According to WC, orthorhombic CoWP [No. 62] (uniaxially strained by +1% along [010]) has a DOS within ~0.4 eV of E_F of 0.598 states/eV per atom. At the PBE level, Ti2Hf3Nb2C7 [Imm2] (at 5 GPa) shows a DOS within ~0.4 eV of E_F of 0.239 states/eV per atom. At the PBE level, tetragonal CrAu4 [No. 87] (ferromagnetic configuration) shows a DOS within ~0.4 eV of E_F of 0.540 states/eV per atom, a spin polarization near the Fermi level of 37.40 % and a maximum local spin moment of 3.548 Bohr magnetons. In the lab, CrAu4 (Au4X structure, I4/m) shows an ordered moment of 3.2 μB (for Cr, literature magnetic measurement). At the r2SCAN level, orthorhombic ordered Zr0.25Ti0.75Si [No. 26] (ordering with Pmc21 symmetry, 30% of pairs unlike) shows a DOS within ~0.4 eV of E_F of 0.367 states/eV per atom and a total energy with respect to the P21/m-ordered phase of 2.685 meV/atom. At the r2SCAN level, monoclinic NbWTi2O8 [No. 6] (-1.5% equibiaxial strain in (001), other strain components zero) shows a DOS within ~0.4 eV of E_F of 0.389 states/eV per atom and a mean in-plane stress σ_∥ (positive = tensile) of -8.434 GPa. At the LDA level, monoclinic MoSeTe [No. 11] (+1.6% (001) biaxial strain) shows a DOS within ~0.4 eV of E_F of 0.390 states/eV per atom. According to rSCAN, rhombohedral PtAu [No. 166] has a DOS within ~0.4 eV of E_F of 0.562 states/eV per atom. According to TPSS, monoclinic PtNiSi2 [No. 4] has a DOS within ~0.4 eV of E_F of 0.281 states/eV per atom. At the LDA level, trigonal Sn2S2SeTe [No. 156] (uniaxially strained by -0.5% along [0001]) shows a DOS within ~0.4 eV of E_F of 0.272 states/eV per atom. At the GFN1-xTB (tight binding) level, trigonal NbMoS4 [No. 164] (+1.6% equibiaxial strain in (0001), other strain components zero) (remark: doubtful: it relaxed to a cell whose proportions differ from the given one's by over 8%) shows a DOS within ~0.4 eV of E_F of 0.469 states/eV per atom, a strain energy E_s of 4.727 meV/atom and a mean in-plane stress σ_∥ (positive = tensile) of 2.555 GPa. At the PBEsol level, cubic ZnMn2Se4 [No. 227] (uniaxially strained by +0.5% along [001]) shows a DOS within ~0.4 eV of E_F of 0.522 states/eV per atom, a spin polarization near the Fermi level of 26.88 %, a maximum local spin moment of 3.528 Bohr magnetons, a strain energy E_s of 0.024 meV/atom and a uniaxial stress σ (positive in tension) of 0.199 GPa. According to LDA, orthorhombic CdSnTe2 [No. 65] (under +4.5% shear between [010] and [001]) (remark: doubtful) has a DOS within ~0.4 eV of E_F of 0.215 states/eV per atom. According to revPBE, monoclinic ZrSi5C3Ge3 [No. 6] has a DOS within ~0.4 eV of E_F of 0.324 states/eV per atom. According to PBE, Ru6MoSi6 [P6/mmm] (on the lattice of Co6MoSi6) (remark: doubtful: the average over energy may be far from the value at the Fermi level itself, and can even change the other way) has a DOS within ~0.4 eV of E_F of 0.661 states/eV per atom. According to r2SCAN, monoclinic ordered NbAs0.25P0.75 [No. 5] has a DOS within ~0.4 eV of E_F of 0.241 states/eV per atom. At the PBE level, orthorhombic Nb3Ru6Co2Ni [No. 25] (12 GPa) shows a DOS within ~0.4 eV of E_F of 0.956 states/eV per atom. According to optB88-vdW, hexagonal Ta5NbN6 [No. 189] has a DOS within ~0.4 eV of E_F of 0.113 states/eV per atom. According to rVV10, VSnTe4 [P2/m] (+0.75% shear strain between [100] and [010]) has a DOS within ~0.4 eV of E_F of 0.740 states/eV per atom, a maximum local spin moment of 1.210 Bohr magnetons, a strain energy E_s of 0.042 meV/atom and a τ of 0.059 GPa. According to PBEsol, monoclinic Ni3Sb2PBr [No. 5] (uniaxially strained by +2.25% along [100]) has a DOS within ~0.4 eV of E_F of 0.518 states/eV per atom. At the r²SCAN+D4 level, orthorhombic Na9Ga4 [No. 63] (+1% (001) biaxial strain) (remark: doubtful) shows a DOS within ~0.4 eV of E_F of 0.370 states/eV per atom. According to r2SCAN, rhombohedral Lu2Zn17 [No. 166] (remark: doubtful) has a DOS within ~0.4 eV of E_F of 0.225 states/eV per atom. According to r2SCAN, orthorhombic ordered Ta0.5Nb0.5N [No. 43] has a DOS within ~0.4 eV of E_F of 0.162 states/eV per atom. At the PBEsol level, VCo2PdSi2 [P21/m] shows a DOS within ~0.4 eV of E_F of 0.825 states/eV per atom. According to WC, Hf2Zr3TaN6 [P3m1] has a DOS within ~0.4 eV of E_F of 0.293 states/eV per atom. According to PBEsol, Ta5TiC6 [Cmmm] (+1.5% uniaxial strain along [100], other dimensions held) (remark: doubtful) has a DOS within ~0.4 eV of E_F of 0.309 states/eV per atom. At the AM05 level, monoclinic Li2Pt7Pd7 [No. 8] shows a DOS within ~0.4 eV of E_F of 1.090 states/eV per atom. According to r2SCAN, SnSiGe2 [Pm] (+1.5% biaxial strain in the (100) plane) has a DOS within ~0.4 eV of E_F of 0.048 states/eV per atom, a strain energy E_s of 4.489 meV/atom and a mean in-plane stress σ_∥ (positive = tensile) of 2.056 GPa. According to GFN1-xTB (tight binding), orthorhombic W2MoReS8 [No. 25] (uniaxially strained by -0.75% along [100]) (remark: doubtful: it relaxed to a cell whose proportions differ from the given one's by over 8%) has a DOS within ~0.4 eV of E_F of 0.222 states/eV per atom, a strain energy E_s of 0.471 meV/atom and a uniaxial stress σ (positive in tension) of -0.924 GPa. At the WC level, Hf2Zr3Se10 [C2/m] (+1.5% uniaxial strain along [010]) (remark: doubtful) shows a DOS within ~0.4 eV of E_F of 0.344 states/eV per atom. At the PBE level, monoclinic In3Cu5O4 [No. 12] (20 GPa) shows a DOS within ~0.4 eV of E_F of 0.274 states/eV per atom. At the PBE level, rhombohedral ordered Si3.5Ge1.5C2 [No. 160] (-2.25% (0001) biaxial strain) shows a DOS within ~0.4 eV of E_F of 0.261 states/eV per atom, a strain energy E_s of 8.730 meV/atom and a mean in-plane stress σ_∥ (positive = tensile) of -4.476 GPa. At the LDA level, trigonal Pb8C7Ge [No. 156] shows a DOS within ~0.4 eV of E_F of 0.180 states/eV per atom.